Computed values

Formula  Space group  System  experimental value  Functional  Remark  Result
theta-Al2O3  C2/m  -1.5% biaxial strain in the (001) plane  Al2O3 (C2/m): a = 11.795, b = 2.91, c = 5.621 Å (powder, diffraction structure refinement, on the paper's own axes); unstrained Al2O3 (θ, C2/m): density = 3600 kg/m³ (approximate value)  DFT-PBEsol  -  a-axis lattice constant 11.63 Å; lattice parameter b 2.875 Å; cell length c 5.685 Å; volumetric mass density 3.670 g/cm³; mean nearest-neighbour (NN) spacing 1.783 Å; d_min(Al–first shell) 1.751 Å
ScInN2  C2/m  -0.8% biaxial strain in the (001) plane  -  DFT-PBEsol  -  a-axis lattice constant 21.05 Å; lattice parameter b 3.202 Å; cell length c 5.627 Å; volumetric mass density 6.610 g/cm³; mean nearest-neighbour (NN) spacing 2.250 Å; d_min(Sc–first shell) 2.209 Å
rhombohedral Bi  R3̄m, No. 166  +3% [11̄00] uniaxial strain  unstrained Bi (R-3m): a = 4.55, c = 11.85 Å; unstrained Bi (α, R-3m): density = 9.808 g/cm³  DFT-PBEsol  doubtful: the cells may differ in a second way, such as a distortion that only some of them made, so their differences needn't come from the stated change  a-axis lattice constant 4.627 Å; cell length c 11.22 Å; volumetric mass density 10.16 g/cm³; mean nearest-neighbour (NN) spacing 3.071 Å; d_min(Bi–first shell) 3.071 Å; maximum first-shell bond length around bismuth 3.452 Å
Au₂BiSbS₄  Cc, No. 9  +0.5% [001] uniaxial strain  -  DFT-PBE  -  a-axis lattice constant 18.80 Å; lattice parameter b 4.213 Å; cell length c 14.32 Å; volumetric mass density 5.200 g/cm³; mean nearest-neighbour (NN) spacing 2.395 Å; d_min(Bi–first shell) 2.540 Å
Ba2Au3Sb3O8  R32  at 2.5 GPa  -  DFT-PBE  -  a-axis lattice constant 8.999 Å; cell length c 11.11 Å; volumetric mass density 8.689 g/cm³; mean nearest-neighbour (NN) spacing 2.278 Å; maximum first-shell bond length around antimony 2.280 Å; (V − V0)/V0 -2.542 %
Si₄GeC₃  Cm, No. 8  +0.75% [010] uniaxial strain  -  DFT-PBE  -  a-axis lattice constant 12.37 Å; lattice parameter b 3.242 Å; cell length c 5.792 Å; volumetric mass density 3.560 g/cm³; mean nearest-neighbour (NN) spacing 1.972 Å; d_min(Si–first shell) 1.903 Å
ordered Ge₀.₂₅Si₀.₇₅O₂  C2/m, No. 12  -3% isotropic strain within the (100) plane  -  DFT-PBE  -  a-axis lattice constant 8.828 Å; lattice parameter b 5.335 Å; cell length c 4.170 Å; volumetric mass density 4.817 g/cm³; mean nearest-neighbour (NN) spacing 1.759 Å; d_min(Si–first shell) 1.745 Å
WReS2Se2  P-6m2  -  -  r2SCAN+D3(BJ)  -  a-axis lattice constant 3.188 Å; cell length c 12.83 Å; volumetric mass density 8.702 g/cm³; mean nearest-neighbour (NN) spacing 2.466 Å; d_min(W–first shell) 2.411 Å; maximum first-shell bond length around tungsten 2.411 Å
Li2HfWO6  R3  -  -  DFT-PBE  -  a-axis lattice constant 5.216 Å; cell length c 13.97 Å; volumetric mass density 7.150 g/cm³; mean nearest-neighbour (NN) spacing 1.967 Å
molybdenum rhenium sulfide Mo₃ReS₈  Imm2, No. 44  -1.2% [100] uniaxial strain  -  PBE+D3(BJ)  -  a-axis lattice constant 3.096 Å; lattice parameter b 24.16 Å; cell length c 5.466 Å; volumetric mass density 5.933 g/cm³; mean nearest-neighbour (NN) spacing 2.389 Å; d_min(Mo–first shell) 2.391 Å
AgCrS2  R3m  -  a = 3.487 Å  DFT-PBEsol  -  a-axis lattice constant 3.476 Å; cell length c 20.00 Å; volumetric mass density 5.334 g/cm³; mean nearest-neighbour (NN) spacing 2.374 Å
In2Ga3YN6  P3m1  -  -  DFT-PBEsol  -  a-axis lattice constant 3.393 Å; cell length c 16.58 Å; volumetric mass density 6.144 g/cm³; mean nearest-neighbour (NN) spacing 2.003 Å; d_min(Y–first shell) 2.146 Å; maximum first-shell bond length around yttrium 2.289 Å
ZnLa₂P₂Te  P6̄m2, No. 187  -0.75% isotropic strain within the (0001) plane  -  DFT-PBE  -  a-axis lattice constant 4.561 Å; cell length c 11.11 Å; volumetric mass density 4.421 g/cm³; mean nearest-neighbour (NN) spacing 2.635 Å; d_min(P–first shell) 2.213 Å; maximum first-shell bond length around phosphorus 2.213 Å
iron gold silicide Fe₃AuSi₆  R3̄m, No. 166  -  -  DFT-PBE  -  a-axis lattice constant 3.670 Å; cell length c 35.70 Å
Fe4SbP10  R3m  -  -  DFT-PBE  -  a-axis lattice constant 6.947 Å; cell length c 18.06 Å
PbAl2GeO6  P-3m1  -  -  PBE+D3(BJ)  -  a-axis lattice constant 3.100 Å; cell length c 14.21 Å; volumetric mass density 6.033 g/cm³; mean nearest-neighbour (NN) spacing 1.906 Å